{"compound": "Sc₁₂FeAl₃", "space_group": "P4/mmm, tetragonal", "system": "neutral Fe-on-Al antisite defect (site 2 of 2), supercell of 32 atoms", "method": "r²SCAN", "largest spin moment on one atom [μB]": 3.151}
{"compound": "RbCrVCl₆", "system": "film, in (112̄0) orientation,, film thickness ~9 Å", "method": "HSE06", "largest spin moment on one atom [μB]": 3.244}
{"compound": "kagome-staircase Ni₃V₂O₈", "method": "mBJ", "largest spin moment on one atom [μB]": 1.761, "experimental value": "ordered moment 2.4 μB (single crystal, for Ni, 0.1 K, single-crystal neutron diffraction)"}
{"compound": "CsMnInCl₆ (112̄0) surface", "space_group": "P312, trigonal", "system": "6.5 Å slab", "method": "HSE06", "largest spin moment on one atom [μB]": 4.471}
{"compound": "ZrTiSn (100) surface", "space_group": "I4/mmm, tetragonal", "system": "4.0 Å slab", "method": "PBEsol", "remark": "doubtful", "largest spin moment on one atom [μB]": 0.807}
{"compound": "EuFCl", "space_group": "P4/nmm, tetragonal", "method": "PBEsol+U", "largest spin moment on one atom [μB]": 6.745}
{"compound": "LiMnSb", "space_group": "P4/nmm, tetragonal", "method": "LDA", "largest spin moment on one atom [μB]": 3.932}
{"compound": "MnPdO₄", "space_group": "P2₁/c, monoclinic", "method": "r²SCAN", "largest spin moment on one atom [μB]": 2.519}